Computed values

Calculations on La2IrO5 [I4/m] (at 7.5 GPa) with DFT-PBEsol yield an average volume per atom of 13.7 A^3/atom.
With GAM, we obtain for Zn3STe2 [P3m1] a ΔE_f of -0.37 eV/atom.
Calculations on monoclinic copper germanium sulfide (sheared by +1.12% between the [001] and [010] axes) with DFT-PBEsol yield a strain energy E_s of 0.265 meV atom⁻¹ and a σ_shear of 0.424 GPa.
Calculations on C₇H₇ClO₄ [P1̄, no. 2] (external pressure of 0.5 GPa) with r2SCAN+D3(BJ) yield a minimum optical phonon frequency ω_min at the Γ point (imaginary modes negative) of 44.19 cm^-1.
Calculations on Ag3 Au1 Ca1 In2 Mg1 [R3m, no. 160] (ordering with R3m symmetry, 17% of pairs unlike) with DFT-PBEsol yield a DOS within ~0.4 eV of E_F of 0.323 states/eV per atom.
With hybrid DFT (HSE06), we obtain for Al1 Cu14 Mn1 [P4/mmm, no. 123] a magnetization M of 0.29 Bohr magnetons per atom.
Calculations on Ir1 Mn2 O4 [Imma, no. 74] (ordering with Imma symmetry, 46% of pairs unlike) with DFT (LDA) (remark: not the ground state) yield a magnetization M of 1.26 Bohr magnetons per atom.
With r2SCAN+rVV10, we obtain for CePtSi [I41md] a DOS within ~0.2 eV of E_F of 1.549 states/eV per atom.
With DFT (r2SCAN), we obtain for Ba1 Ga2 In1 Zn1 [Imm2, no. 44] an average volume per atom of 23.8 A^3/atom.
With DFT-PBEsol, we obtain for Ca3 Fe1 O8 Ru1 [R3m, no. 160] (keeping the Ba₃FeRuO₈ lattice) a DOS within ~0.4 eV of E_F of 0.403 states/eV per atom, a spin polarisation of the electronic states near the Fermi level of 16.32 % and a max. atomic spin moment m_s of 2.934 Bohr magnetons.
Calculations on Cr1 Nb7 [I4/mmm, no. 139] with LDA (VWN) yield a DOS within ~0.2 eV of E_F of 1.317 states/eV per atom.
Calculations on Cd4 Mn1 Rh2 [P4/mmm, no. 123] with DFT-PBEsol yield a magnetization M of 0.00 Bohr magnetons per atom.
Calculations on Pt7Co [Fm-3m] (on the lattice of Ru7Co) with optB86b-vdW yield a magnetization M of 0.41 Bohr magnetons per atom.
Calculations on Ga3 Pt5 [Pbam, no. 55] (under uniaxial strain of -3% in the [001] direction) with DFT (r2SCAN) yield a distance from Ga to its farthest first-shell neighbor of 3.105 Å and a mean lateral strain ε_lat of 1.458 %.
With SevenNet-0 (machine-learned potential), we obtain for Ge4 Rh6 Y1 [P6̄m2, no. 187] a bulk modulus of 174 GPa.
Calculations on C₆H₈N₁₀O₁₀ [P1̄, no. 2] (+0.5% equibiaxial strain in (001)) with r2SCAN+D3(BJ) yield an average volume per atom of 9.9 A^3/atom. Experimentally, unstrained C6H8N10O10 (P-1) has a volume of 10.11 Å³/atom (173 K, diffraction).
With DFT (r2SCAN), we obtain for HfTaSe3Te [Pm] a DOS within ~0.4 eV of E_F of 0.420 states/eV per atom.
With PET-OMat-S+D3(BJ) (machine-learned potential), we obtain for S2 Se2 Te3 Zn7 [R3m, no. 160] (remark: without LO-TO splitting) a highest phonon wavenumber at q = 0 (without LO–TO splitting) of 313 cm^-1.
With DFT (r2SCAN), we obtain for NbW4 [I4/m] a DOS within ~0.2 eV of E_F of 0.365 states/eV per atom, a Hill-averaged shear modulus G_H of 133.2 GPa, a polycrystalline Young's modulus (Hill) of 346.1 GPa, a C11 of 471.1 GPa, a C12 of 205.6 GPa and a C13 of 182.5 GPa.
With PET-OMat-S (machine-learned potential), we obtain for Ag5 Ga3 [C2/m, no. 12] a minimum optical phonon frequency ω_min at the Γ point (imaginary modes negative) of 33.14 cm^-1.
With TASK, we obtain for LuOF [R-3m] a theoretical minimum vertical band gap of 6.940 eV.
Calculations on SiGeO4 [I-4] with DFT-PBEsol yield a median photon energy hν for optical transitions of 10.89 eV.
Calculations on Ta [R-3m] with DFT (r2SCAN) yield a DOS within ~0.2 eV of E_F of 1.260 states/eV per atom and a ⟨v_F⟩ of 3.858 10⁵ m/s.
With DFT (LDA), we obtain for MnNi2Al4 [R-3m] a magnetization M of 0.23 Bohr magnetons per atom.